DFT results

PET-OMAD-S+D3(BJ) (machine-learned potential) run on tetragonal niobium phosphide NbP (space group #109) (remark: without LO-TO splitting) finished: ω_max(Γ) = 402 cm⁻¹ [experimental value: highest zone-centre phonon = 391 cm⁻¹ (single crystal, Raman at room temperature)]
HSE06@PBE run on SnBiSbS4, sheet (remark: doubtful) finished: E_vac − E_VBM = 6.1 eV
r2SCAN run on trigonal BIn₂Sb₃ (space group #164), -2% biaxial strain in the (11-20) plane finished: atomic volume = 24 A^3/atom
r2SCAN run on monoclinic ordered ZnSi₀.₅Ge₀.₅P₂ (space group #7), +3.6% biaxial strain in the (010) plane, other dimensions held finished: E(ε) − E(0) = 31.81 meV/atom, direction-averaged in-plane stress σip (positive for tension) = 6.736 GPa
AM05 run on perovskite F₃MnRb (space group #221), +2% biaxial strain in the (001) plane finished: maximum spin magnetic moment on a single atom = 4.522 μ_B, E(ε) − E(0) = 4.450 meV/atom, direction-averaged in-plane stress σip (positive for tension) = 2.227 GPa
PBEsol run on tetragonal silver aluminum chloride AgAlCl₄ (space group #112) finished: bulk elastic modulus = 8 GPa
LDA run on trigonal mercury manganese sulfide HgMnS₂ (space group #156) (remark: not the ground state) finished: net magnetization = 1.2 μB/atom
GFN1-xTB (tight binding) run on Ga5InAs6 (space group P3m1) (remark: without LO-TO splitting) finished: ω_max(Γ) = 254 cm⁻¹